Computed values

Q: What does DFT-PBE give for Sn2NiPtZr2 (R3m, no. 160) (under uniaxial strain of -3% in the [1-100] direction)?
A: The directionally averaged hole effective mass (harmonic mean) is 0.557 m_e, the strain energy is 10.08 meV atom⁻¹ and the uniaxial tensile stress (negative in compression) is -5.173 GPa.

Task: estimate the PBE+D3(BJ) result for rhombohedral SbI3 (R-3, no. 148) (+3% (0001) biaxial strain).
Answer: V/N 42 Å^3/atom
As measured, unstrained SbI3 (R-3) has a volume of 42.20 Å³/atom (diffraction).

Q: What does SevenNet-l3i5 (machine-learned potential) give for Mo2TaZr2Hf (Imm2, no. 44)?
A: The frequency of the lowest Γ-point optical mode (negative values denote imaginary frequencies) is 81.41 cm^-1.

Task: estimate the DFT-PBE result for Pb2SnZrO6 (Fm-3m).
Answer: frequency of the lowest Γ-point optical mode (negative values denote imaginary frequencies) -160.3 cm^-1

Task: estimate the PET-OMAD-S (machine-learned potential) result for ordered Cd0.5Hg0.25Zn0.25S (P3m1, no. 156) (-1.6% (0001) biaxial strain).
Answer: V/N 23 Å^3/atom

Task: estimate the r²SCAN+rVV10 result for Sn2Cu3Ni3 (Pmm2, no. 25) (sheared by +1.5% between the [010] and [001] axes).
Answer: computed energy gap 0.0 eV

Task: estimate the DFT-PBE result for BaCdSn2O6 (R3).
Answer: V/N 15 Å^3/atom

Q: What does DFT-r2SCAN give for Fe2Mn2Sc2O9 (P2_1/c, no. 14)?
A: The magnetization M is 0.0 Bohr magnetons per atom.

Q: What does DFT-PBE give for TaBiCa2O6 (I4/m, no. 87) (remark: doubtful: it includes the strain energy of another functional's geometry)?
A: The formation energy per atom is -2.5 eV per atom.

Task: estimate the DFT-PBE result for Cu3Ni2Co (Pmmm, no. 47) (under uniaxial strain of -2% in the [010] direction).
Answer: electronic density of states near the Fermi level (within about 0.2 eV) 0.804 states/eV per atom, electron spin polarization in an energy window around E_F -56.52 %, largest atomic spin magnetic moment 1.737 Bohr magnetons, strain energy 1.486 meV atom⁻¹ and uniaxial tensile stress (negative in compression) -1.974 GPa

Q: What does DFT-PBEsol give for SnAlCe (I4_1md, no. 109)?
A: The formation energy per atom is -0.4 eV per atom.

Task: estimate the DFT-PBEsol result for InLaO3 (R-3c, no. 167).
Answer: V/N 14 Å^3/atom
Measurements on InLaO3 (Pnma) find a volume of 13.97 Å³/atom (295 K, diffraction).

Q: What does TPSS give for HfTiSi2 (R-3m)?
A: The computed energy gap is 0.0 eV.

Q: What does DFT-PBEsol give for ordered SnS1.25Te0.75 (Cm, no. 8)?
A: The formation energy per atom is -0.3 eV per atom.

Task: estimate the DFT-r2SCAN result for SnMnSe3 (R3, no. 146) (under uniaxial strain of +2% in the [0001] direction).
Answer: electronic density of states near the Fermi level (within about 0.2 eV) 0.418 states/eV per atom, electron spin polarization in an energy window around E_F 38.90 % and largest atomic spin magnetic moment 4.284 Bohr magnetons

Q: What does DFT-PBEsol give for ordered Cd0.75Zn0.25S0.75Se0.25 (R3m, no. 160)?
A: The V/N is 24 Å^3/atom.

Q: What does GFN1-xTB (tight binding) give for rocksalt InN (Fm-3m, no. 225) (+2.4% biaxial strain in (001), no Poisson relaxation)?
A: The strain energy is 16.55 meV atom⁻¹ and the average in-plane normal stress (+ tensile, − compressive) is 6.901 GPa.

Task: estimate the PBE+D3(BJ) result for Nb2O3Se (P3m1) (-1.5% biaxial strain in the (0001) plane).
Answer: a 3.019 Å, unit-cell parameter c 10.50 Å, calculated density 6.267 g/cc, average distance from each atom to its closest neighbor 2.159 Å, shortest center-to-vertex distance in the O coordination polyhedron 2.043 Å and maximum distance from O to its first-shell neighbors 2.349 Å

Task: estimate the DFT (LDA) result for FeMnP (P4/nmm, no. 129) (remark: doubtful: it includes the strain energy of another functional's geometry).
Answer: formation energy per atom -0.6 eV per atom

Task: estimate the DFT-PBEsol result for SnWS4 (Imma, no. 74) (-2% (001) biaxial strain).
Answer: a 6.517 Å, unit cell dimension b 7.406 Å, unit-cell parameter c 10.80 Å, calculated density 5.487 g/cc, average distance from each atom to its closest neighbor 2.423 Å and shortest center-to-vertex distance in the S coordination polyhedron 2.367 Å

Task: estimate the PET-OMat-S+D3(BJ) (machine-learned potential) result for BiTaCl8 (P2).
Answer: B_0 10 GPa

Q: What does DFT-PBE give for ordered Ga0.5Al0.5As0.5Sb0.5 (R3m, no. 160) (+1.6% (0001) biaxial strain)?
A: The strain energy is 4.593 meV atom⁻¹ and the average in-plane normal stress (+ tensile, − compressive) is 1.722 GPa.

Task: estimate the DFT-PBE result for TiNi3Al2 (P-3m1) (remark: doubtful: it includes the strain energy of another functional's geometry).
Answer: formation energy per atom -0.6 eV per atom

Task: estimate the PBE+D3(BJ) result for 4H-GaSe (+1.2% (0001) biaxial strain).
Answer: a 3.816 Å, unit-cell parameter c 31.61 Å, calculated density 4.955 g/cc, average distance from each atom to its closest neighbor 2.467 Å, shortest center-to-vertex distance in the Se coordination polyhedron 2.487 Å and maximum distance from Se to its first-shell neighbors 2.488 Å
As measured, unstrained GaSe (hexagonal, layered) has a density of 5.03 g/cm³. As measured, unstrained GaSe (δ, P63mc) has a = 3.755, c = 31.99 Å (single crystal, X-ray diffraction).

Q: What does PBE+U give for In2Cu9Gd (P4/mbm, no. 127)?
A: The formation energy per atom is -0.1 eV per atom.

Q: What does DFT-PBE give for ordered Si0.5Sn0.5 (Pm-3m, no. 221)?
A: The formation energy per atom is 0.5 eV per atom.

Q: What does PBE+U give for VTiCa2O6 (P-1, no. 2)?
A: The magnetization M is 0.0 Bohr magnetons per atom.

Q: What does PBE+D3(BJ) give for BiSb3S3Te3 (R3m, no. 160)?
A: The a is 4.115 Å, the unit-cell parameter c is 56.93 Å, the calculated density is 6.285 g/cc, the average distance from each atom to its closest neighbor is 2.851 Å, the shortest center-to-vertex distance in the Bi coordination polyhedron is 2.746 Å and the maximum distance from Bi to its first-shell neighbors is 2.746 Å.

Task: estimate the DFT-PBEsol result for ordered PbZr0.5Ti0.5O3 (Pmm2, no. 25) (remark: doubtful).
Answer: electron band mass 1.00 m_e

Task: estimate the GFN1-xTB (tight binding) result for a sheet of ZrS2 (+4.8% uniaxial strain in its plane, at right angles to a shortest lattice vector).
Answer: strain energy 13.10 meV atom⁻¹ and uniaxial stress (tension positive) 2.076 N/m

Q: What does DFT (LDA) give for W2Nb3 (Fmmm) (remark: doubtful: it includes the strain energy of another functional's geometry)?
A: The formation energy per atom is 0.0 eV per atom.

Q: What does DFT-PBE give for rutile CoF2 (-3% (001) biaxial strain)?
A: The magnetization M is 0.0 Bohr magnetons per atom.